Calculated properties

Crystal & Space group & Case & Method & Result & lab value \\
\hline
CoNiSi2Ge2 & P4mm & 1 + 1 superlattice & PBE & near-Fermi-level density of states (DOS, window half-width ≈ 0.4 eV) 0.263 states/eV per atom & - \\
CoNiPtCu3 & P3m1 & 1 + 1 superlattice & r²SCAN & near-Fermi-level density of states (DOS, window half-width ≈ 0.4 eV) 0.622 states/eV per atom; spin polarization near the Fermi level -51.26 %; largest local spin magnetic moment μ$_{spin}$ 1.969 μB & - \\
TiHfN & No. 65 & superlattice period 1 + 1 & PBE & near-Fermi-level density of states (DOS, window half-width ≈ 0.4 eV) 0.489 states/eV per atom & - \\
Mn2Cd2AsPI2 & P3m1 & 1 + 1 superlattice & LDA & near-Fermi-level density of states (DOS, window half-width ≈ 0.4 eV) 0.525 states/eV per atom; spin polarization near the Fermi level -14.07 %; largest local spin magnetic moment μ$_{spin}$ 3.838 μB & - \\
BaSrPt2Al2 & Pmm2 & 2 + 2 superlattice & PBEsol & near-Fermi-level density of states (DOS, window half-width ≈ 0.4 eV) 0.647 states/eV per atom & - \\
NbTiCN & No. 156 & - & LDA & near-Fermi-level density of states (DOS, window half-width ≈ 0.4 eV) 0.302 states/eV per atom & - \\
MnP & No. 62 & - & r²SCAN & near-Fermi-level density of states (DOS, window half-width ≈ 0.4 eV) 0.431 states/eV per atom; spin polarization near the Fermi level -47.15 %; largest local spin magnetic moment μ$_{spin}$ 1.667 μB & ordered moment = 1.29 μB (for Mn, roughly, in the ferromagnetic phase) \\
VMoS$_2$Se$_2$ & No. 156 & - & rev-vdW-DF2 & near-Fermi-level density of states (DOS, window half-width ≈ 0.4 eV) 0.323 states/eV per atom; spin polarization near the Fermi level -16.79 %; largest local spin magnetic moment μ$_{spin}$ 0.709 μB & - \\